Calculated properties

* Mg3ZnS2O2 (Cmmm): PBEsol bulk modulus B 97 GPa
* AlGa3O6 (#146): PBE average ε_∞ 4.127, directionally averaged long-wavelength refractive index 2.031, optical anisotropy Δn (n_e − n_o) -0.026
* Fe4SeTe3 (#42): PBEsol DOS near E_F (about ±0.4 eV) 0.782 states/eV per atom, spin polarization near the Fermi level 0.41 %, maximum local spin moment 1.806 μB
* WMoTe4 (Pmn21): PET-OMAD-S (machine-learned potential) (remark: doubtful: it includes the strain energy of another functional's geometry) enthalpy of formation -0.2 eV atom⁻¹
* rh-In2O3, Ce_In defect, 1 in 12: PBEsol theoretical largest gap near E_F 1.297 eV, theoretical energy gap between occupied and unoccupied states 0.000 eV; vs expt.: undoped In2O3 (corundum (α), R-3c): optical gap 3.7 eV
* Pb2SnTiO6 (#160), neutral Vac_Pb defect (site 2 of 2), 30-atom cell, from the pure elements: SevenNet-l3i5 (machine-learned potential) defect formation energy 3.5 eV
* C, sheet: r²SCAN+D3(BJ) E_vac − E_F 4.3 eV
* MgZn4S3O2 (#44): PBEsol CBM effective mass 0.17 mₑ
* AgCuGa2O4 (#187), neutral Ga_i defect, 32-atom cell, from the pure elements: PBEsol defect formation energy 2.6 eV
* AgInTe2 (#160), (11-20) face, 6.6 Å film: PBEsol mean nearest-neighbour (NN) spacing 2.768 Å, vertical distance between the film's topmost and bottommost nuclei 5.263 Å, closest atom–atom distance 2.695 Å
* CsRbSnBr3I3 (#5): PBEsol enthalpy of formation -1.2 eV atom⁻¹
* HfSSe (#10): PBEsol (remark: doubtful: it includes the strain energy of another functional's geometry) enthalpy of formation -1.5 eV atom⁻¹
* Ga3AlS6 (#146): PBEsol enthalpy of formation -0.7 eV atom⁻¹
* Ge3Si3N8 (R3), Ga substituting for Si, 1 in 6: PBE a-axis lattice constant 9.508 Å, unit-cell parameter c 5.836 Å, average distance from the impurity site to the 4 nearest atoms 1.942 Å, relative change in volume per atom 2.210 %
* fcc Ir: rSCAN mean atomic volume 14 Å³/atom; vs expt.: volume 14.15 Å³/atom (diffraction)
* Hf2TiGeO8 (#3): PBEsol static k value 16
* Sc2Pb (#194), (10-10) face, 13.3 Å film: LDA DOS near E_F (about ±0.2 eV) 1.607 states/eV per atom
* Ga4Al2P3As3 (#156): HSE06 theoretical largest gap near E_F 1.681 eV, theoretical energy gap between occupied and unoccupied states 1.681 eV
* Pd2AgSn2 (#156), neutral Vac_Pd defect (next to 3 Ag, 3 Pd and 5 Sn), 30-atom cell, from the pure elements: PBEsol defect formation energy 0.8 eV
* CdMg3Se4 (#215): PBE enthalpy of formation -1.1 eV atom⁻¹
* InAlP2 (P3m1): GFN1-xTB (tight binding) highest Gamma-point phonon wavenumber of the calculated cell 371.8 cm-1
* beta-MoB, (001) face, 9.2 Å film: PBEsol E_vac − E_F 4.4 eV
* Al4P3As (#38): PBE theoretical band gap E_g 1.4 eV
* wurtzite AlN (#186), (11-20) face, 7.8 Å film: PBE electron affinity (EA) 2.9 eV; vs expt.: AlN (P63mc): electron affinity 1.9 eV